r²SCAN+D3(BJ) gives MoReS4 (space group Cm) a volume of 17.7 Å³ per atom.
PBEsol gives AgPbAs (space group P42/mmc) (at 6 GPa) a volume of 24.5 Å³ per atom.
MACE-MPA-0 (machine-learned potential) predicts that TaWTi6C8 (space group P2/m) (-2.25% uniaxial strain along [010]) has a volume of 10.2 Å³ per atom.
SevenNet-0 (machine-learned potential) predicts that In2Ba3O5F2 (space group I4/mmm, No. 139) has a volume of 17.5 Å³ per atom.
SevenNet-l3i5 (machine-learned potential) gives GaCoCr2 (space group Fm-3m, No. 225) (at 4.5 GPa) a volume of 12.1 Å³ per atom.
LAK predicts that TiZrCa2O6 (space group Fm-3m, No. 225) has a volume of 12.9 Å³ per atom.
LDA gives AuMnSb (space group P4/nmm, No. 129) (remark: not the ground state) a volume of 19.2 Å³ per atom. In experiments on AuMnSb (F-43m), the volume is 21.58 Å³/atom (diffraction).
r2SCAN predicts that Si2C3 (space group R3m, No. 160) (at 3 GPa) has a volume of 9.2 Å³ per atom.
PBE predicts that AlNi7Tm2As3 (space group I-4m2, No. 119) has a volume of 14.8 Å³ per atom.
PBEsol gives HfTiCN (space group R3m, No. 160) (+3% uniaxial strain along [0001]) a volume of 10.9 Å³ per atom.
GFN1-xTB (tight binding) predicts that Al3InNAs3 (space group Cm, No. 8) (+1% biaxial strain in the (001) plane) has a volume of 19.6 Å³ per atom.
PBE predicts that BAlN2 (space group P3m1, No. 156) has a volume of 8.4 Å³ per atom.
PBEsol predicts that TaNbP2 (space group Pmm2) has a volume of 15.5 Å³ per atom.
PBEsol predicts that In2Ti3Zr3C2 (space group P-4m2, No. 115) has a volume of 16.8 Å³ per atom.
PET-MAD-S 1.6 (machine-learned potential) predicts that InGa2As3 (space group Cm) has a volume of 24.7 Å³ per atom.
PBE+D4 predicts that In2SeS (space group P-6m2, No. 187) has a volume of 27.8 Å³ per atom.